Simulation summary

| Formula | Space group | System | experiment | Functional | Remark | Result |
|---|---|---|---|---|---|---|
| orthorhombic ReFeNi2 | Pmmn | - | - | DFT (r2SCAN) | the magnetic order is undecided | largest local moment 3.01 Bohr magnetons; magnetisation μ_0M 0.94 T; absolute spin polarisation at the Fermi level 44 %; E(lowest non-FM order) − E(FM) 2 meV per magnetic atom |
| PNO5 | P21 | - | - | r2SCAN+rVV10 | - | E_form -1.1 eV per atom |
| monoclinic Cs2ErInBr6 | P21/c | - | - | the Hubbard-I limit (on PBEsol, with multiplets scaled to measurement) | - | f-ion oxidation state (Hubbard-I) 3; Hubbard-I excitation energy for fⁿ → fⁿ⁺¹ + valence-band hole 3.5 eV |
| Ca3NbO5 | P21/c | - | - | DFT (r2SCAN) | - | E_form -3.1 eV per atom |
| tetragonal LaVS4 | P4/nbm | - | - | r2SCAN+rVV10 | - | ρ 3.76 g cm⁻³; ΔE vs. competing phases 219 meV atom⁻¹; atomization energy per atom 4.98 eV per atom |
| monoclinic Ag4CoS3 | Pc | - | - | r2SCAN+rVV10 | - | ρ 6.82 g cm⁻³; ΔE vs. competing phases 41 meV atom⁻¹; atomization energy per atom 3.57 eV per atom; electronic DOS g(E_F) 0.13 per eV per atom |
| cubic Fe7Co8Sn | Pm-3m | double counting: fixed, bands: r2scan, kelvin: 600 | - | r2SCAN+DMFT at 600 K with a fixed double counting | - | minimum of the magnetic-ion character at the VBM and at the CBM (DMFT, 0 if gapless or if the gap is set by a wide band) 0.00 %; mean long-time local moment on iron in dynamical mean-field theory 2.47 Bohr magnetons |
| monoclinic NiPdCl4 | P2/m | - | - | r2SCAN+U | - | magnetic moment per atom 0.0 μB/atom |
| monoclinic Mn2GaSi | C2/m | - | - | DFT (r2SCAN) | - | calculated electronic band gap 0.0 eV |
| HfZr2N4 | Fd-3m | - | - | DFT (r2SCAN) | - | calculated electronic band gap 1.1 eV |
| monoclinic In2Ti2O7 | C2/m | - | - | hybrid DFT (HSE06) | - | calculated electronic band gap 4.9 eV |
| cubic Cs5Bi3Br10F4 | Fm-3m | - | - | HSEsol | - | cell volume per atom 36 Å^3/atom |
| alpha-V2O5 | Pmmn | - | density 3.35 g/cm³ (298 K) | r2SCAN+U+rVV10 | - | ρ 3.49 g cm⁻³; ΔE vs. competing phases 5 meV atom⁻¹ |
| orthorhombic ZnO | Cmcm | - | ZnO (wurtzite, P63mc): band gap 3.4 eV (300 K) | hybrid DFT (HSE06) | - | calculated electronic band gap 2.5 eV |
| orthorhombic BiVO4 | Ama2 | - | BiVO4 (pucherite, Pbcn): density 6.57 g/cm³ | DFT (r2SCAN) | - | ρ 5.02 g cm⁻³; ΔE vs. competing phases 152 meV atom⁻¹; atomization energy per atom 5.02 eV per atom |
| rhombohedral Na5Hf3Ti4Te14 | R-3m | - | - | DFT (r2SCAN) | - | ρ 5.92 g cm⁻³; ΔE vs. competing phases 26 meV atom⁻¹; atomization energy per atom 3.87 eV per atom; electronic DOS g(E_F) 0.23 per eV per atom |